Computed values

Mg₂LaPd₉ [R3̄m, No. 166] / PET-OMat-S (machine-learned potential) / formation enthalpy -0.51 eV atom⁻¹
ordered Zn₂Ge₀.₅Si₀.₅O₄ [I4̄, No. 82], +1.5% [001] uniaxial strain, lateral dimensions fixed / HSE06@PBE / calculated minimum direct energy gap 4.274 eV
Cs₂LiGaCl₆ [P4/mmm, No. 123] / PBEsol / directionally averaged hole effective mass (harmonic mean) 1.515 m0
ordered Sn₀.₃₁₂₅Si₀.₆₈₇₅ [Pm, No. 6] / LDA (remark: doubtful: it includes the strain energy of another functional's geometry) / formation enthalpy 0.16 eV atom⁻¹
ordered W₀.₅Mo₀.₅SSe [Cm, No. 8] / PBE+D3(BJ) / shortest Mo–X distance (X in the first shell) 2.404 Å / maximum distance from Mo to its first-shell neighbors 2.529 Å
HfZrSeS₃O₂, 2D form, in-plane ε_xx = ε_yy = +2% / PBEsol (remark: doubtful) / valence band maximum below the vacuum level 5.40 eV
HfMoN₂ [P6̄m2, No. 187] / r2SCAN / volume 10.8 Å^3/atom
Ti₂MoIrSi₄ [Pm, No. 6], (001) plane strained biaxially by -4.5% / optB88-vdW (remark: doubtful: the average over energy may be far from the value at the Fermi level itself, and can even change the other way) / DOS near E_F (about ±0.2 eV) 0.492 states/eV per atom
TaWO₄ [I4̄m2, No. 119] / PET-MAD-S 1.6 (machine-learned potential) / elastic tensor component C11 627.1 GPa / elastic tensor component C12 113.0 GPa / elastic tensor component C13 38.52 GPa / elastic tensor component C33 274.5 GPa / elastic tensor component C44 -50.96 GPa
pyrochlore La2Ti2O7 [Fd-3m], -1% biaxial strain in the (001) plane / PBEsol / calculated minimum direct energy gap 2.883 eV; vs observed: unstrained La2Ti2O7 (monoclinic perovskite, P21): band gap 3.8 eV
lithium metaborate [P2₁/c, No. 14], at 6 GPa / GLLB-SC / calculated band gap E_g 10.30 eV; vs observed: LiBO2 (P21/c) at ambient pressure: optical gap 7.56 eV (vacuum-UV transmission cutoff)
Mg3S2Se [P3m1] / PW91 / volume 24.2 Å^3/atom